Simulation summary

| crystal | symmetry | system | lab value | method | result |
|---|---|---|---|---|---|
| MoCu3AsSe3 | No. 8 | - | - | r²SCAN | calculated VBM–CBM gap 0.72 eV |
| Ge3TeSe2 | No. 156 | - | - | r2SCAN+rVV10 | calculated VBM–CBM gap 0.53 eV |
| ZrYCN | No. 123 | (110) surface | - | PET-MAD | MLIP molecular adsorption energy of NH3 (MLIP-relaxed structures) -0.76 eV |
| AlFeHf | No. 189 | - | - | r²SCAN | density ρ 9.12 g cm⁻³; decomposition energy (negative if stable) 125 meV atom⁻¹; energy of cohesion 5.15 eV per atom; DOS at EF 0.85 per eV per atom |
| NbCa2Rb3O6 | No. 12 | - | - | HSEsol | calculated VBM–CBM gap 4.98 eV |
| Ni3In2Si2 | P21/m | - | - | r²SCAN | magnetization M 0.00 Bohr magnetons per atom |
| Sr12GeAs3N4 | No. 6 | V_N[0] defect | - | r²SCAN | change in total cell magnetization due to one vacancy -1.54 μB |
| sodium silicide (NaSi) | No. 137 | - | - | r2SCAN+rVV10 | calculated smallest valence-to-conduction band separation at the same k-point 1.44 eV |
| TcWTa14Ba8O48 | No. 5 | - | - | r²SCAN | heat of formation -3.15 eV per atom |
| normal spinel magnesium aluminum oxide | - | - | density 3.6 g/cm³ (spinel, 298 K), cohesive energy 6.101 eV per atom | r²SCAN | density ρ 3.58 g cm⁻³; energy of cohesion 6.15 eV per atom |
| AlBe2Zn12Mg4CuTe20 | No. 82 | - | - | r²SCAN | density ρ 5.10 g cm⁻³; decomposition energy (negative if stable) 22 meV atom⁻¹; energy of cohesion 2.74 eV per atom |
| Hf8Ba7RbN16 | No. 38 | - | - | r²SCAN | G 41 GPa; Young's modulus 109 GPa |
| FeMg3O4 | No. 221 | H_i defect | - | r²SCAN | H binding energy (one added atom) -2.58 eV; ΔV on adding one H atom 5.3 Å^3; change in total magnetization of the cell upon insertion of one H atom 1 μB |
| ZrTiRh | Amm2 | - | - | r²SCAN | bulk elastic modulus 148 GPa |
| Al2SiO5 | C2/c | - | Al2SiO5 (Pnma): band gap 9.1 eV (single crystal, XPS valence edge plus core-level electron energy loss onset) | HSE | calculated VBM–CBM gap 7.99 eV |
| InHg2LiS4 | No. 82 | - | - | r²SCAN | G 16 GPa; Young's modulus 44 GPa |